DFT results

[r2SCAN] SrY2Ir2 in I4/mmm: unscreened plasma energy of free electrons = 2.68 eV, least unscreened plasma energy over polarisations = 2.62 eV, lowest plasmon = 11.86 eV, sunlight absorbed by an opaque piece = 52 %, daylight through a 10 nm film = 31 %, width of hyperbolic range = 0.00 eV
[r2SCAN] CaMg2Cu2Si2 in R-3m: field gradient Vzz (Si) = 1.56 ×10²¹ V/m², field gradient's asymmetry (Si) = 0.00
[r2SCAN+U] LiFeW2O8 in C2/c: Curie Weiss temperature = -49 K [experimental value: Curie-Weiss temperature = -69.5 K (from the magnetic susceptibility, on a polycrystal)]
[r2SCAN] Cu(SeO2)2(AsF6)2 in C2: energy above hull = 14 meV/atom, cohesive energy = 3.48 eV/atom, density = 3.65 g/cm³